Computed values

PbMgSSe (R3m), at 2 GPa
functional: PBEsol
volume: 22.2 Å3/atom

C6H2B2Cl2O4 (P-1, No. 2), external pressure of 6 GPa
functional: MACE-MPA-0+D3(BJ) (machine-learned potential)
volume: 11.0 Å3/atom
experiment: C6H2B2Cl2O4 (P-1) at ambient pressure: volume 13.04 Å³/atom (100 K, diffraction)

Sc8Si4TeSe3 (R-3m)
functional: r2SCAN
volume: 21.3 Å3/atom

Sn3SiS4Se4 (P2/m), +0.75% biaxial strain in the (100) plane
functional: PET-OMAD-S+D3(BJ) (machine-learned potential)
remark: doubtful: it relaxed to a cell whose proportions differ from the given one's by over 8%
volume: 21.6 Å3/atom

TaW3Cu2 (Cmmm, No. 65), -3% [010] uniaxial strain
functional: EAM (force field)
remark: doubtful: it relaxed to a cell whose proportions differ from the given one's by over 8%
volume: 15.1 Å3/atom

Mn2Ag2AsS6 (C2/m, No. 12), C2/m-ordered, unlike-pair fraction 67%
functional: PBEsol
remark: not the ground state
volume: 19.1 Å3/atom

NbSi2O6 (P-31m, No. 162)
functional: mBEEF
volume: 9.1 Å3/atom

Ca3Y (Cmmm), at 4 GPa
functional: PBEsol
volume: 32.1 Å3/atom

YScAu2Sn2 (P3m1, No. 156)
functional: MS-PBEl
volume: 22.3 Å3/atom

Mg2CuAlSe4 (I-42m)
functional: LDA
volume: 22.9 Å3/atom

Au4Ag4Sn (I4/mmm, No. 139)
functional: r2SCAN
volume: 18.0 Å3/atom

Cr5Ni3 (Cmmm, No. 65)
functional: MEAM (force field)
remark: doubtful: it relaxed to a cell whose proportions differ from the given one's by over 8%
volume: 11.6 Å3/atom

Sc2IrNi2Pt (P-1)
functional: r2SCAN
volume: 15.1 Å3/atom

Au2HgGeS4 (Pmn21, No. 31)
functional: MACE-MPA-0+D3(BJ) (machine-learned potential)
volume: 22.4 Å3/atom

Na3Cu3Sb2Se2S6 (P1)
functional: MACE-MPA-0 (machine-learned potential)
volume: 24.6 Å3/atom

LaAgZn2 (Fm-3m)
functional: PBEsol
volume: 19.9 Å3/atom

IrO3 (R-3c), +2% biaxial strain in the (11-20) plane
functional: PBEsol
volume: 11.0 Å3/atom

C4H4FN3O (P21/c, No. 14)
functional: HSE06+D3
volume: 9.4 Å3/atom
experiment: volume 9.46 Å³/atom (150 K, diffraction)

W5Al (C2/m, No. 12)
functional: PBEsol
volume: 15.5 Å3/atom

Ba3C (Cmme, No. 67)
functional: PBEsol
volume: 37.6 Å3/atom

Mg2CdI6 (C2/m), at 8 GPa
functional: r²SCAN+D3(BJ)
volume: 28.1 Å3/atom

LiCa2AgCl6 (R3), at 2 GPa
functional: vdW-DF
volume: 24.9 Å3/atom

HfTi2S6 (P-31m, No. 162)
functional: rev-vdW-DF2
volume: 19.9 Å3/atom

BaCaTe2 (P4/mmm)
functional: HSE06
volume: 38.6 Å3/atom